DFT results

Task: estimate the PET-OMat-S (machine-learned potential) result for Fe1 Pt1 (R3̄m, #166).
Answer: volume 14.1 Å³/atom
When Fe1 Pt1 (P4/mmm) is measured, the volume is 13.80 Å³/atom (diffraction).

Q: What does PET-OMat-S (machine-learned potential) give for zinc-blende Si₀.₅Ge₀.₅?
A: The volume is 22.0 Å³/atom.

Task: estimate the MACE-MPA-0 (machine-learned potential) result for Co1 Ni3 (I4/mmm, #139).
Answer: volume 11.0 Å³/atom

Task: estimate the MACE-MPA-0 (machine-learned potential) result for O5 Si1 Zn3 (P4/nmm, #129).
Answer: volume 11.0 Å³/atom

Q: What does r2SCAN give for As2 Ca2 O1 Sr2 (Cmm2, #35)?
A: The volume is 25.2 Å³/atom.

Q: What does SCAN give for altaite (PbTe)?
A: The volume is 34.1 Å³/atom.
Measurements on PbTe (Fm-3m) find a volume of 33.90 Å³/atom (diffraction).

Task: estimate the r2SCAN+D3(BJ) result for As1 B6 N5 (Amm2, #38).
Answer: volume 10.1 Å³/atom

Q: What does PBE give for Ni1 Pd1 (P6̄m2, #187) (collinear AFM, moments changing sign from one (0001) plane to the next)?
A: The volume is 13.4 Å³/atom.

Task: estimate the PET-MAD-S 1.6 (machine-learned potential) result for ordered Ge₀.₇₅Si₀.₂₅ (P4̄m2, #115).
Answer: volume 22.1 Å³/atom

Task: estimate the RPBE result for MgSnCSe (R3m) (-0.8% uniaxial strain along [11-20]).
Answer: volume 23.2 Å³/atom

Task: estimate the PET-OMAD-S (machine-learned potential) result for Mo1 S6 V2 (P4₂/mnm, #136).
Answer: volume 16.9 Å³/atom

Q: What does RPBE give for B2 N1 P1 (P4̄m2, #115)?
A: The volume is 8.9 Å³/atom.

Q: What does MACE-MPA-0 (machine-learned potential) give for Co2 Pd1 (C2/c, #15)?
A: The volume is 12.7 Å³/atom.

Task: estimate the PBE result for Al1 Mn1 Ru1 Ta1 (F4̄3m, #216) (-0.5% (001) biaxial strain).
Answer: volume 14.2 Å³/atom

Q: What does PBEsol give for cubic TiH₂ (uniaxial strain ε = +2.4% along [111])?
A: The volume is 7.0 Å³/atom.
When unstrained TiH2 (Fm-3m) is measured, the volume is 7.42 Å³/atom (diffraction).

Q: What does r2SCAN+D3(BJ) give for Al2 Ga1 P3 (Cc, #9) (+1.5% (001) biaxial strain)?
A: The volume is 20.8 Å³/atom.

Q: What does r2SCAN+D4 give for Ce1 O6 Th2 (Immm, #71) (uniaxial strain ε = -1.6% along [001])?
A: The volume is 14.1 Å³/atom.

Q: What does PBE give for C5 Ta1 Ti4 (R3̄m, #166)?
A: The volume is 10.4 Å³/atom.

Task: estimate the PBEsol result for chalcopyrite MgSiP₂.
Answer: volume 20.7 Å³/atom
In the lab, MgSiP2 (I-42d) shows a volume of 20.65 Å³/atom (diffraction).

Task: estimate the LDA result for Ag4 O4 V1 (I4̄, #82).
Answer: volume 13.9 Å³/atom

Q: What does MACE-MPA-0 (machine-learned potential) give for Al6 As3 N1 P2 (P31m, #157)?
A: The volume is 19.7 Å³/atom.

Task: estimate the EAM (force field) result for C14 TiFe₂ (-1.6% (0001) biaxial strain).
Answer: volume 13.0 Å³/atom
When unstrained TiFe2 (P63/mmc) is measured, the volume is 12.89 Å³/atom (diffraction).

Q: What does SevenNet-0 (machine-learned potential) give for Si1 Sn2 (Imm2, #44) (under 4 GPa pressure)?
A: The volume is 28.3 Å³/atom.

Task: estimate the r2SCAN result for Au1 Br6 Cs2 In1 (Fm3̄m, #225).
Answer: volume 33.8 Å³/atom